With MACE-MPA-0 (machine-learned potential), we obtain for TiCr₂NbO₈ (space group C222) (at 3 gigapascals) an average volume per atom of 12 Å³ per atom.

Calculations on C₁₈H₁₀F₂N₂ (space group P2₁/c) with HSE06+D3 yield an average volume per atom of 10 Å³ per atom.

With DFT (r2SCAN), we obtain for Hf₅ZrSe₈ (space group P1) ([001] axis strained uniaxially by -0.5%) an average volume per atom of 22 Å³ per atom.

With PET-OMat-S (machine-learned potential), we obtain for Zn₆SSe₂Te₃ (space group Pm) (under biaxial strain of -3% in the (001) plane) an average volume per atom of 25 Å³ per atom.

With PET-OMAD-S (machine-learned potential), we obtain for In₂Ga₂PSb₃ (space group P3m1) an average volume per atom of 29 Å³ per atom.

With rVV10, we obtain for C₁₄H₄S₁₂ (space group P1̄) an average volume per atom of 15 Å³ per atom. In the lab, it shows a volume of 15.67 Å³/atom (292 K, diffraction).

Calculations on VAlO₃ (space group P6₃/mmc) (parallel spin alignment) with DFT (PBEsol) yield an average volume per atom of 10 Å³ per atom.

With DFT (PBEsol), we obtain for Ti₃Ga₄ (space group Immm) an average volume per atom of 15 Å³ per atom.

Calculations on Ag₃PS₄ (space group Pmn2₁) with hybrid DFT (HSE06) yield an average volume per atom of 22 Å³ per atom. Experimentally, it has a volume of 21.32 Å³/atom (diffraction).

With rVV10, we obtain for COSe (space group R3m) (at 2 gigapascals) an average volume per atom of 19 Å³ per atom.

Calculations on Ca₂ScTaO₆ (space group Fm3̄m) with SevenNet-0 (machine-learned potential) yield an average volume per atom of 13 Å³ per atom.

Calculations on LiNbRhIn (space group F4̄3m) with rSCAN yield an average volume per atom of 16 Å³ per atom.

With DFT (PBEsol), we obtain for Ga₂AsSb (space group R3m) (under biaxial strain of -1% in the (101̄0) plane) an average volume per atom of 25 Å³ per atom.

Calculations on Mg2PtPd3 (space group Cmmm) (+0.75% biaxial strain in the (001) plane) with r²SCAN+SOC yield an average volume per atom of 15 Å³ per atom.

With DFT (PBEsol), we obtain for Rb₂Cu₂STe (space group Amm2) ([010] axis strained uniaxially by -1.5%) an average volume per atom of 33 Å³ per atom.

With DFT (r2SCAN), we obtain for Rb₃Na₃Cd₆AsP₅ (space group P31m) an average volume per atom of 26 Å³ per atom.

Calculations on TiMo₂S₈ (space group P3̄m1) (at 2 gigapascals) with r²SCAN+D3(BJ) yield an average volume per atom of 22 Å³ per atom.

Calculations on Ta₂W₃Ti₂ (space group R3̄m) with SCAN yield an average volume per atom of 16 Å³ per atom.

Calculations on MgSc2Ru (space group P4/mmm) with MACE-MPA-0 (machine-learned potential) yield an average volume per atom of 20 Å³ per atom.

With DFT (r2SCAN), we obtain for B2 RhAl (space group Pm3̄m) (under biaxial strain of +1.5% in the (001) plane) an average volume per atom of 13 Å³ per atom.

With HSE06+D3, we obtain for SnGeSSe₃ (space group P3m1) (under biaxial strain of +0.8% in the (0001) plane) an average volume per atom of 24 Å³ per atom.

With PET-MAD-S 1.6 (machine-learned potential), we obtain for NaBiW₂S₈ (space group C2/m) an average volume per atom of 23 Å³ per atom.

Calculations on Pb₂Hg₃SnS₆ (space group P3m1) with DFT (r2SCAN) yield an average volume per atom of 23 Å³ per atom.

Calculations on InAlPAs (space group P3m1) with DFT-LDA yield an average volume per atom of 23 Å³ per atom.

Calculations on In6Al2Sb3As5 (space group R3m) with PET-OMat-S (machine-learned potential) yield an average volume per atom of 31 Å³ per atom.

With hybrid DFT (HSE06), we obtain for Na2PbHfSe4 (space group P2/m) an average volume per atom of 26 Å³ per atom.

Calculations on Rh (space group R3̄m) with DFT (r2SCAN) yield an average volume per atom of 14 Å³ per atom. Experiment gives Rh (Fm-3m) a volume of 13.75 Å³/atom (diffraction).

Calculations on Nb6Mo (space group R-3) with PET-OMAD-S (machine-learned potential) yield an average volume per atom of 17 Å³ per atom.

With DFT (r2SCAN), we obtain for CdGaSbS (space group R3m) (under biaxial strain of -1.5% in the (112̄0) plane) an average volume per atom of 27 Å³ per atom.

With rev-vdW-DF2, we obtain for rhombohedral S (space group R3̄) an average volume per atom of 23 Å³ per atom. Measurements on it find a volume of 23.56 Å³/atom (183 K, diffraction).

Calculations on SrZn₄Ge₃ (space group P4/mmm) with MACE-MPA-0 (machine-learned potential) yield an average volume per atom of 20 Å³ per atom.

Calculations on AuAgS₄ (space group P2/c) with PET-OMat-S (machine-learned potential) yield an average volume per atom of 22 Å³ per atom.